[DFT (r2SCAN)] Co2ZnGe (Fm-3m): calculated band gap = 0.00 eV
[vdW-DF-cx] PdTe2 (P-3m1, #164): volume = 24.1 Å³ per atom [lab value: volume = 23.90 Å³/atom (113 K, diffraction)]
[DFT (PBE)] TaBeB4 (P6/mmm): density = 7.72 g/cm³, energy above competing phases = 102 meV/atom, cohesive energy = 6.38 eV/atom, states at Fermi level = 0.26 per eV per atom
[DFT (PBEsol)] K2H2TeO5 (P-1, #2): energy of formation = -1.37 eV per atom
[DFT (r2SCAN)] TbNi2B2C (I4/mmm): density = 7.96 g/cm³, energy above competing phases = -31 meV/atom, states at Fermi level = 0.53 per eV per atom
[r2SCAN+rVV10] BaW2S7 (C2): energy of formation = -0.83 eV per atom
[r2SCAN+rVV10] LaSbTe (I4/mmm, #139): net moment = 0.00 μB per atom
[r2SCAN+rVV10] LiLu2Ru (Fm-3m, #225), (100) face: work function = 3.12 eV